At the DFT-LDA level, the cesium barium hydride Cs<sub>3</sub>BaH<sub>5</sub> in P-3m1, #164 shows an E<sub>f</sub> of -0.40 eV per atom. At the r2SCAN+rVV10 level, the yttrium palladium phosphide YPd<sub>2</sub>P<sub>2</sub> in I4/mmm, #139 shows a magnetization M of 0.00 μ_B/atom. At the hybrid DFT (HSE06) level, InSnO2(BO3) in Cmc21 shows a calculated band gap E<sub>g</sub> of 3.52 eV. According to r2SCAN+rVV10, the (211) surface of β-dimolybdenum nitride has a surface energy σ of 2.77 J/m². At the r2SCAN level, ZnSe with 10^17 lithium dopant atoms per cubic centimetre, synthesized at 1000 °C with the anion share set to 1 (remark: in holes, at the solubility limit) shows a doping limit in cm⁻³ (log10) of 20.19. According to DFT (PBEsol), AgCdInS3 in P1 (compare: mixture) has an E<sub>g</sub> (PBEsol) of 0.27 eV. At the DFT (r2SCAN) level, the titanium tungsten aluminum carbide Ti<sub>2</sub>W<sub>4</sub>Al<sub>2</sub>C<sub>5</sub> in P-6m2, #187 shows an E<sub>f</sub> of -0.42 eV per atom. According to hybrid DFT (HSE06), the sodium lutetium gold sulfide Na<sub>5</sub>Lu<sub>6</sub>AuS<sub>12</sub> in C2, #5 has a calculated band gap E<sub>g</sub> of 3.11 eV. According to PET-MAD, on a structure that it relaxed and DFT didn't, the (0001) surface of nickel gallium telluride Ni<sub>3</sub>GaTe<sub>2</sub> in P6<sub>3</sub>/mmc, #194 has a MLIP adsorption energy E<sub>ads</sub> of H at the MLIP-relaxed geometry of 0.50 eV, an energy of adsorption of CH<sub>3</sub> from a machine-learning force field (MLFF) at the MLFF-relaxed geometry of 1.49 eV and an adsorption energy difference E<sub>ads</sub>(H) − E<sub>ads</sub>(CH<sub>3</sub>) from MLIP relaxations of -0.99 eV. According to DD-r2SCANH with spin-orbit coupling, the calcium magnesium tin oxide CaMgSn<sub>2</sub>O<sub>6</sub> in R3, #146 has a DD-r2SCANH minimum direct gap minus fundamental gap of 0.18 eV. According to DFT (r2SCAN), the lanthanum palladium germanide LaPdGe<sub>3</sub> in I4mm, #107 has a magnetization M of 0.00 μ_B/atom. At the r2SCAN+rVV10 level, the Hf-Bi compound Hf<sub>2</sub>Bi in I4/mmm, #139 shows a ρ of 13.66 g/cm³, a formation energy ΔE<sub>cp</sub> relative to the most competing phases of 77 meV/atom, a cohesive energy of 5.47 eV per atom and a N(E<sub>F</sub>) of 0.74 per eV per atom. According to DFT (PBEsol), the La-Pd-Sn compound LaPdSn in Pnma, #62 has a ρ of 8.53 g/cm³ and a N(E<sub>F</sub>) of 0.89 per eV per atom. At the DFT (r2SCAN) level, Br1 Ca2 P1 in R-3m, #166 shows an E<sub>f</sub> of -1.81 eV per atom. In the lab, TmPt2 (Fd-3m) shows a volume of 17.97 Å³/atom (diffraction). At the DFT (r2SCAN) level, the Tm-Pt compound TmPt<sub>2</sub> in Fd-3m, #227 shows an atomic volume of 18.2 Å^3/atom. At the DD-r2SCANH with spin-orbit coupling level, beta-silver aluminum oxide shows a DD-r2SCANH minimum direct gap minus fundamental gap of 0.22 eV. As measured, LaOBr (P4/nmm) has a volume of 21.07 Å³/atom (diffraction). According to r2SCAN+D3, lanthanum oxybromide (LaOBr) in P4/nmm, #129 has an atomic volume of 21.3 Å^3/atom. At the DFT (r2SCAN) level, Li3 Na1 O4 Si1 in P1, #1 shows a ρ of 2.49 g/cm³, a formation energy ΔE<sub>cp</sub> relative to the most competing phases of 38 meV/atom and a cohesive energy of 4.90 eV per atom. At the DFT code (rVV10) level, MOF-74(Mg) with 1 out of 6 Mg atoms replaced by Ni and F on the aromatic rings shows a binding energy of PH<sub>3</sub> of 97.6 kJ mol⁻¹, a ρ of 1.07 g/cm³, a maximum cavity diameter of 11.3 Å and a pore-limiting diameter (PLD) of 9.8 Å. At the hybrid DFT (HSE06) level, the barium silver sulfide Ba<sub>3</sub>Ag<sub>4</sub>S<sub>5</sub> in R-3m, #166 shows a calculated min. direct gap of 2.26 eV. At the HSE (33% exact exchange) defect energies in mass action level, SnS, doped with 10^20.02 cm⁻³ Na, grown at 600 °C with anion share 0.9 (remark: in holes, at the solubility limit) shows a doping limit in cm⁻³ (log10) of 20.05. According to DFT (r2SCAN), the actinium iridium boride AcIr<sub>3</sub>B<sub>2</sub> in Cmcm, #63 has an atomic volume of 16.1 Å^3/atom. As measured, CsLiMoO4 (F-43m) has an optical gap of 4.2 eV (single crystal, optical absorption edge). At the DFT (r2SCAN) level, lithium cesium molybdate (CsLiMoO<sub>4</sub>) in F-43m, #216 shows a calculated band gap E<sub>g</sub> of 4.91 eV. According to DFT (r2SCAN), the lithium copper antimonide LiCuSb in F-43m, #216 has a magnetization M of 0.00 μ_B/atom.